Simulation summary

alpha-Zn3V2O8
functional: HSE06
computed band gap: 4.51 eV
lab value: band gap = 2.96 eV (powder, UV-vis absorption edge with integrating sphere)

InGaNAs in Pm
functional: TM
computed band gap: 0.00 eV

WFeCoSi in F-43m
functional: optB88-vdW
computed band gap: 0.00 eV

Zr2N2Se in P63/mmc, (0001) plane strained biaxially by -0.5%
functional: v2-sregTM
computed band gap: 0.51 eV

YLuNi2Sb2 in P-4m2
functional: HISS
computed band gap: 0.40 eV

RuRh in P-6m2
functional: WC
computed band gap: 0.00 eV

SrCaCu2 in Amm2
functional: HSE06
computed band gap: 0.00 eV

CaPdAg4 in F-43m, (111) in-plane biaxial strain of +1%, no out-of-plane cell relaxation
functional: PBEsol
computed band gap: 0.00 eV

CaCuB in P-6m2
functional: HSE06
computed band gap: 0.00 eV

NaSrInF6 in P312, at 7.5 GPa
functional: HSE06
computed band gap: 8.02 eV

IrCoAl2 in Fm-3m
functional: HISS
computed band gap: 0.00 eV

wolframite-type NiMoO4 in P2/c, (001) in-plane biaxial strain of -3%, no out-of-plane cell relaxation
functional: HSE06
remark: not the ground state
computed band gap: 2.73 eV
lab value: unstrained NiMoO4 (P2/c): band gap = 1.7 eV (polycrystal, 295 K, optical reflectance edge)

Cs2NaRhF6 in Fm-3m
functional: PBE0
computed band gap: 5.00 eV

HfSe2BrCl in P1
functional: RS-DDH
computed band gap: 2.70 eV

Tl2CdZnF6 in P4/mmm, (001) in-plane biaxial strain of +2.4%, no out-of-plane cell relaxation
functional: DD-RSH-CAM+SOC
computed band gap: 6.47 eV

Hf3TiSe5Te3 in P3m1, at 2 GPa
functional: BEEF-vdW
computed band gap: 0.00 eV